According to HISS, Y3Co2Zn (P4/mmm) has a net spin moment of 0.17 μB per atom.
At the HISS level, AlB2-type B2Cr shows a net spin moment of 0.80 μB per atom.
At the HISS level, FeRh4 (I4/m, no. 87) (remark: not the ground state) shows a net spin moment of 1.69 μB per atom.
According to r2SCAN meta-GGA, B4Co4Fe2NiPt (Amm2, no. 38) has a net spin moment of 0.96 μB per atom.
According to vdW-DF2, ScSbNi2O6 (R3) (-0.5% biaxial strain in the (11-20) plane) (remark: not the ground state) has a net spin moment of 0.40 μB per atom.
At the rev-vdW-DF2+U level, Ni2SnPbO6 (R3) shows a net spin moment of 0.40 μB per atom.
At the HSE06 hybrid DFT level, LaO6OsRa2 (Fm-3m, no. 225) (remark: not the ground state) shows a net spin moment of 0.30 μB per atom.
According to r2SCAN+rVV10, CrF6GeIn (P3, no. 143) (at the lattice parameters of InSnCrF6) (remark: doubtful) has a net spin moment of 0.33 μB per atom.
According to DFT-LDA, Cr5W (Cmmm, no. 65) (remark: doubtful: the run may have ended in a false, metastable or unconverged electronic or spin state) has a net spin moment of 0.00 μB per atom.
At the DFT-LDA level, CaFe2Si2 (I4/mmm, no. 139) (uniaxial [100] strain of -2%) shows a net spin moment of 0.54 μB per atom.
At the r2SCAN+rVV10 level, CuNiZnZr (F-43m, no. 216) (at the lattice parameters of TiNiCuZn) shows a net spin moment of 0.00 μB per atom.
According to r2SCAN meta-GGA, Ga2GdIr2 (I4/mmm, no. 139) has a net spin moment of 1.45 μB per atom.
At the rVV10 level, Au3CuF8 (C2/m, no. 12) shows a net spin moment of 0.00 μB per atom.
According to r2SCAN+D3(BJ), TaWV2S8 (Pmm2) (+2.4% biaxial strain in the (010) plane, other dimensions held) has a net spin moment of 0.22 μB per atom.
At the SCAN+rVV10 level, MnSe2Zn (P-4m2, no. 115) (remark: not the ground state) shows a net spin moment of 1.25 μB per atom.
According to PBEsol+D3(BJ), CuGa5O8 (F-43m, no. 216) has a net spin moment of 0.02 μB per atom.
According to AM05, Co5Si (P2/m, no. 10) has a net spin moment of 1.03 μB per atom.
At the HSE06 hybrid DFT level, Al3Mn5 (Im-3m, no. 229) shows a net spin moment of 2.45 μB per atom.
At the rVV10 level, Ga2Mn2S5 (P-3m1, no. 164) (remark: not the ground state) shows a net spin moment of 1.04 μB per atom.
At the DFT (PBEsol) level, CuNi4Rh3 (P4/mmm, no. 123) (at the lattice parameters of Rh3CuAl4) shows a net spin moment of 0.19 μB per atom.
According to MS0, F6NiRh (R-3, no. 148) ((0001) biaxial strain, ε∥ = +2.4%, ε⊥ = 0) has a net spin moment of 0.38 μB per atom.
According to BLYP, BaRuPb2O6 (R-3) (on the lattice of CaRuPb2O6) has a net spin moment of 0.15 μB per atom.
At the r2SCAN+rVV10 level, Co2Ga3Mn (P4/mmm, no. 123) ((110) biaxial strain, ε = -1.2%) shows a net spin moment of 0.42 μB per atom.
According to PBEsol+SOC, V2Se3Te (P-6m2) has a net spin moment of 0.31 μB per atom.
According to DFT-LDA, Ce2O2S (P-3m1, no. 164) has a net spin moment of 0.37 μB per atom.
At the HSE06 hybrid DFT level, CrPtZr2 (Cmmm, no. 65) shows a net spin moment of 0.48 μB per atom.
At the r2SCAN meta-GGA level, L12 MnPt3 ((111) biaxial strain, ε = -1%) shows a net spin moment of 1.16 μB per atom. Experimentally, unstrained MnPt3 (Cu3Au type, Pm-3m) has a saturation moment per atom of 1.03 μB (77 K).
According to HSE12s, YMnAl2 (Cmcm) has a net spin moment of 0.97 μB per atom.
At the DFT (PBEsol) level, GdNbO4 (I41/amd) (on the lattice of GdVO4) shows a net spin moment of 1.17 μB per atom.
At the r2SCAN+SOC level, L10 FePt (uniaxial [100] strain of +3%) shows a net spin moment of 1.80 μB per atom. As measured, unstrained FePt (P4/mmm) has a net moment of 1.7 μB/atom.
At the DFT (PBEsol) level, O5SiV2 (I41/amd, no. 141) shows a net spin moment of 0.43 μB per atom.
According to HSE06 hybrid DFT, NiPSe3 (C2/m, no. 12) ((001) biaxial strain, ε = +2.4%) (remark: not the ground state) has a net spin moment of 0.40 μB per atom.